First-principles data

According to vdW-DF, monoclinic yttria in C2/m, No. 12 (+1.5% biaxial strain in the (010) plane) has a theoretical Eg of 4.07 eV. When unstrained Y2O3 (Ia-3) is measured, the band gap is 5.6 eV (approximate value).
At the hybrid DFT (HSE06) level, monoclinic ZnMgPb₂Se₄ in Pm, No. 6 shows a theoretical smallest direct gap of 2.547 eV and a directionally averaged hole effective mass (harmonic mean) of 0.628 m0.
At the MN12-SX level, triclinic C₆H₈Te₄ in P1, No. 1 (at 4 GPa) shows a theoretical smallest direct gap of 1.208 eV.
According to hybrid DFT (HSE06), orthorhombic ScMgNO in Pbcm, No. 57 (at 4.5 GPa) has a theoretical Eg of 2.71 eV.
At the optB88-vdW level, orthorhombic Ni₆CoFeB₄ in Amm2, No. 38 shows a magnetization M of 0.24 μB/atom.
At the DFT (r2SCAN) level, trigonal SnInO₃ in P-31m, No. 162 shows a V/N of 17.2 A^3/atom.
At the GFN1-xTB (tight binding) level, GeSi8C in R3m shows a V/N of 20.0 A^3/atom.
According to DFT (PBEsol), tetragonal FeRb₂F₅ in P4/mmm, No. 123 (-3% uniaxial strain along [001]) has a strain energy of 5.229 meV atom⁻¹ and a uniaxial stress (tension positive) of -3.007 GPa.
According to DFT (LDA), triclinic C₁₆H₄Cl₄N₄ in P-1, No. 2 (remark: doubtful) has a directionally averaged hole effective mass (harmonic mean) of 1.480 m0.
According to optB88-vdW, trigonal Pt₄WSSe₉ in P3m1, No. 156 has a density of electronic states g(E) within roughly 0.4 eV on either side of the Fermi level of 0.254 states/eV per atom.
At the TM level, SnTiSSe3 in Pm (remark: doubtful: it includes the strain energy of another functional's geometry) shows a formation enthalpy of -0.80 eV atom⁻¹.
According to MS-PBEl, InSbTe2 in C2/m has a formation enthalpy of -0.11 eV atom⁻¹.
According to r²SCAN+rVV10+SOC, orthorhombic Ir₂MgSi₂ in Pmmn, No. 59 has a formation enthalpy of -0.55 eV atom⁻¹.
At the hybrid DFT (HSE06) level, monoclinic copper germanium sulfide (-3% biaxial strain in the (100) plane) shows a theoretical smallest direct gap of 1.623 eV. In experiments on unstrained Cu2GeS3 (Cc), the band gap is 1.65 eV (powder, 295 K, quantum-efficiency edge).
At the rVV10 level, trigonal MoTiNbS₆ in P3m1, No. 156 shows a length of lattice vector a of 3.319 Å, a c of 18.18 Å, a D_calc of 4.108 g/cm3 and a mean nearest-neighbour (NN) spacing of 2.466 Å.
At the LDA+U level, tetragonal MgCdO₂ in I-42d, No. 122 shows an average electron effective mass of 0.23 m0.
According to SG4, Pt3Se4 in C2/m has a density of electronic states g(E) within roughly 0.2 eV on either side of the Fermi level of 0.425 states/eV per atom.
At the PBEsol+SOC level, monoclinic IrBa₂O₄ in P2/m, No. 10 shows a magnetization M of 0.06 μB/atom.
At the DFT (r2SCAN) level, triclinic CuLu₃O₆ in P-1, No. 2 (+3% uniaxial strain along [010], other dimensions held) shows a strain energy of 10.96 meV atom⁻¹ and a uniaxial stress (tension positive) of 10.29 GPa.
At the rVV10 level, monoclinic C₈H₈Cl₄ in P2₁/c, No. 14 shows a theoretical smallest direct gap of 3.626 eV.
According to DFT (LDA), CsCuF4 in P4/mmm has a lowest optical phonon frequency at Γ (imaginary shown as negative) of 61.65 cm⁻¹.
At the TPSSh level, tetragonal MgGeS₂ in P4/mmm, No. 123 shows a V/N of 18.5 A^3/atom.
At the PET-OMat-S (machine-learned potential) level, IrPd3Ge2Si2 in P4mm shows a lowest optical phonon frequency at Γ (imaginary shown as negative) of 70.86 cm⁻¹.
According to hybrid DFT (HSE06), monoclinic Fe₂CoSe₄ in C2/m, No. 12 (remark: doubtful) has a formation enthalpy of -0.41 eV atom⁻¹.